Simulation summary

| Compound | Symmetry | Method | ΔH_f [eV per atom] | experimental value |
|---|---|---|---|---|
| Am5Tc2O12 | No. 12 | r²SCAN | -2.78 | - |
| Sc3Pd | Immm | r²SCAN | -0.44 | - |
| Sr3Sc2Bi4 | No. 12 | r²SCAN+rVV10 | -0.92 | - |
| Ca3Pd8Zn | No. 160 | r²SCAN | -0.57 | - |
| KMgAuSe2 | Cmme | r²SCAN+rVV10 | -1.06 | - |
| YbNiIr | No. 74 | r²SCAN | -0.59 | - |
| SnSb2Te4 | R-3m | r²SCAN+rVV10 | -0.18 | formation enthalpy -143.6 kJ/mol, or -0.2126 eV/atom (powder, 298 K, EMF of concentration cells) |
| PdSb4 | No. 14 | r²SCAN+rVV10 | -0.13 | - |